{"compound": "RbBiTe2", "space_group": "R-3m", "method": "r2SCAN meta-GGA", "net magnetic moment μ [μB/atom]": 0.00}
{"compound": "Cs12Ir3VF28", "space_group": "Immm", "system": "(010) surface", "method": "r2SCAN meta-GGA", "specific surface energy [J/m²]": 0.21}
{"compound": "Ag16Cd7SnSi8S32", "space_group": "Cm", "system": "(31-1) slab", "method": "r2SCAN meta-GGA", "remark": "perhaps lowered by a distortion", "specific surface energy [J/m²]": 0.44}
{"compound": "ErVO4", "space_group": "I41/a", "system": "(001) surface", "method": "r2SCAN meta-GGA", "specific surface energy [J/m²]": 0.88}
{"compound": "In6ReO12", "space_group": "R-3", "method": "r2SCAN meta-GGA", "maximum local moment m_max [Bohr magnetons]": 0.43, "magnetisation μ_0M [T]": 0.00, "FM stabilisation energy against the most favourable competing order [meV per magnetic atom]": -1}
{"compound": "Pb2Y2O7", "space_group": "Fd-3m", "method": "HSE06 hybrid DFT", "theoretical band-gap energy [eV]": 2.32}
{"compound": "K-phase YSiO2N", "space_group": "C2/c", "method": "r2SCAN meta-GGA", "shear modulus G [GPa]": 69, "E-modulus [GPa]": 175}
{"compound": "K2HgO2", "space_group": "I4/mmm", "method": "r²SCAN+rVV10", "formation enthalpy [eV atom⁻¹]": -1.23}
{"compound": "Ag2HgSiSe4", "space_group": "I-42m", "method": "r2SCAN meta-GGA", "compression modulus [GPa]": 53}
{"compound": "LaBiO3", "space_group": "C2/c", "method": "r²SCAN+rVV10", "net magnetic moment μ [μB/atom]": 0.00}
{"compound": "YSn2", "space_group": "Cmcm", "method": "r2SCAN meta-GGA", "compression modulus [GPa]": 63}
{"compound": "K2Cd(SeO4)2·2H2O", "space_group": "P-1", "system": "(010) slab", "method": "r2SCAN meta-GGA", "specific surface energy [J/m²]": 0.18}
{"compound": "Ge2Te3", "space_group": "C2/m", "method": "r²SCAN+D4", "exfoliation energy [meV/Å^2]": 12.3}
{"compound": "NbTe2 (niobium ditelluride)", "space_group": "P-6m2", "system": "scheme: MBD-FI, parts: layers", "method": "HSE06+TS", "exfoliation energy per unit area (HSE06+TS-vdW) [meV/Å^2]": 37.93}
{"compound": "HgHf4N3", "space_group": "P6_3/mmc", "system": "(10-12) slab", "method": "r2SCAN meta-GGA", "work function φ [eV]": 3.23}
{"compound": "D024 HfPd3", "space_group": "P6_3/mmc", "experimental value": "volume 15.57 Å³/atom (diffraction)", "method": "r2SCAN meta-GGA", "volume per atom [A^3/atom]": 15.8}
{"compound": "Ga8Ta7VF48", "space_group": "P1", "method": "r2SCAN meta-GGA", "ρ [g/cm³]": 4.33, "atomisation energy per atom [eV atom⁻¹]": 4.97}
{"compound": "HfTiW4", "space_group": "F-43m", "system": "(210) slab", "method": "DFT (PBEsol)", "specific surface energy [J/m²]": 3.35}
{"compound": "V5Al2", "space_group": "C2/m", "method": "r2SCAN meta-GGA", "formation enthalpy [eV atom⁻¹]": -0.20}
{"compound": "Sc16AgAl47", "space_group": "I4/mmm", "method": "r2SCAN meta-GGA", "formation enthalpy [eV atom⁻¹]": -0.48}
{"compound": "GaAlP2", "space_group": "P-4m2", "method": "HSE06 hybrid DFT", "volume per atom [A^3/atom]": 20.4}
{"compound": "GaAlN2", "space_group": "P3m1", "method": "HSE06 hybrid DFT", "remark": "with a line 90% as strong at 607 cm⁻¹", "frequency of the most intense IR-active phonon with the HSE06 hybrid functional [cm^-1]": 646}
{"compound": "Pr2Rh3Ge", "space_group": "R-3m", "method": "r2SCAN meta-GGA", "ρ [g/cm³]": 9.78, "formation energy ΔE_cp relative to the most competing phases [meV/atom]": 9, "electronic density of states at the Fermi level N(E_F) [per eV per atom]": 0.52}
{"compound": "LuAP perovskite", "system": "interstitial Li atom (Li_{i})", "method": "the study of a defect (r²SCAN, against HSE06's band edges, with one trapped carrier's self-interaction removed)", "E_form (mid-gap Fermi level, growth conditions favoring the defect) [eV]": 2.22, "formation energy of the interstitial with the Fermi level at midgap, referenced to the pure element [eV]": 1.55}
{"compound": "Ag2CuCoO4", "space_group": "P2/m", "method": "r²SCAN+U", "maximum local moment m_max [Bohr magnetons]": 0.96, "magnetisation μ_0M [T]": 0.00, "FM stabilisation energy against the most favourable competing order [meV per magnetic atom]": -39}
{"compound": "Ir3Zn5", "space_group": "Cmmm", "system": "vacancy: Ir1", "method": "r²SCAN, with the LDA for the positron, unrelaxed", "remark": "may be much too long", "positron lifetime with Ir1 missing [ps]": 218}
{"compound": "ZnBe3Se4", "space_group": "P-43m", "method": "r²SCAN+rVV10", "theoretical band-gap energy [eV]": 3.09}
{"compound": "orthorhombic dichromium boride", "method": "r2SCAN meta-GGA", "maximum local moment m_max [Bohr magnetons]": 1.16, "magnetisation μ_0M [T]": 0.00, "absolute value of the spin polarization at E_F [%]": 0.00, "FM stabilisation energy against the most favourable competing order [meV per magnetic atom]": -11}
{"compound": "Ba2UO5", "space_group": "C2/c", "method": "r2SCAN meta-GGA", "volume per atom [A^3/atom]": 18.3}
{"compound": "LiLa8Hf15Ir16", "space_group": "P-4m2", "method": "DFT (PBEsol)", "theoretical band-gap energy [eV]": 0.00}
{"compound": "V6IrSi", "space_group": "F4_132", "method": "r2SCAN meta-GGA", "formation enthalpy [eV atom⁻¹]": -0.54}
{"compound": "Fe3Al4", "space_group": "I4/mmm", "method": "r2SCAN meta-GGA", "formation enthalpy [eV atom⁻¹]": -0.20}